{"formula": "CoMn2Sn", "sg": "F-43m", "case": "(111)-plane biaxial strain: +1%", "xc": "WC", "remark": "doubtful: the run may have ended in a false, metastable or unconverged electronic or spin state", "electron spin polarization in an energy window around EF [%]": -58.47, "maximum spin magnetic moment on a single atom [μB]": 3.247}
{"formula": "K3NaSe2", "sg": "P-4m2", "xc": "PBEsol", "enthalpy of formation [eV per atom]": -1.04}
{"formula": "VMnGa", "sg": "I4mm", "case": "+1.5% uniaxial strain along [001]", "xc": "PET-OMat-S (machine-learned potential)", "frequency of the lowest Γ-point optical mode (negative values denote imaginary frequencies) [cm^-1]": 180.5}
{"formula": "ZrTiBSe", "sg": "P-6m2", "case": "on the lattice of ZrTiCSe", "xc": "HISS", "DOS near EF (about ±0.2 eV) [states/eV per atom]": 0.357}
{"formula": "ScInC", "sg": "R-3m", "xc": "PBEsol", "remark": "doubtful: the cells may differ in a second way, such as a distortion that only some of them made, so their differences needn't come from the stated change", "V/N [Å3/atom]": 16.5}
{"formula": "BCoFe", "sg": "Ima2", "xc": "WC", "remark": "doubtful: it includes the strain energy of another functional's geometry", "ΔE_mix vs. I4/mcm Fe2B and I4/mcm Co2B [meV per atom]": -12.81}
{"formula": "CuGaSi2O6", "sg": "R32", "xc": "HSEsol", "calculated energy band gap [eV]": 1.78}
{"formula": "PdSi", "sg": "Pm-3m", "xc": "rev-vdW-DF2", "V/N [Å3/atom]": 14.4, "experiment": "PdSi (Pnma): volume = 14.51 Å³/atom (diffraction)"}
{"formula": "SSeSi", "sg": "C2/m", "case": "at 2 GPa", "xc": "PET-OMat-S+D3(BJ) (machine-learned potential)", "frequency of the lowest Γ-point optical mode (negative values denote imaginary frequencies) [cm^-1]": 78.93}
{"formula": "Hf3Se4Te2", "sg": "P-3m1", "xc": "rVV10", "enthalpy of formation [eV per atom]": -1.10}
{"formula": "BaIn2", "sg": "Imma", "case": "under biaxial strain of +1.5% in the (001) plane, other dimensions fixed", "xc": "PBEsol", "DOS near EF (about ±0.2 eV) [states/eV per atom]": 0.225, "strain energy per atom [meV per atom]": 3.577, "mean in-plane stress (negative in compression) [GPa]": 1.164}
{"formula": "Br6Pb2V", "sg": "C2/m", "xc": "LDA", "net spin moment [μ_B/atom]": 0.33}
{"formula": "Cd2Se3Te3Zn4", "sg": "P3m1", "xc": "PBEsol", "enthalpy of formation [eV per atom]": -0.47}
{"formula": "Ba2CdZn", "sg": "P4/mmm", "xc": "r2SCAN", "V/N [Å3/atom]": 36.2}
{"formula": "half-Heusler RuTeZr", "case": "+1.6% axial strain in the [111] direction", "xc": "N12", "calculated minimum direct band gap [eV]": 1.172}
{"formula": "SnTe2", "sg": "I4/mmm", "xc": "r2SCAN+rVV10", "DOS near EF (about ±0.2 eV) [states/eV per atom]": 0.468}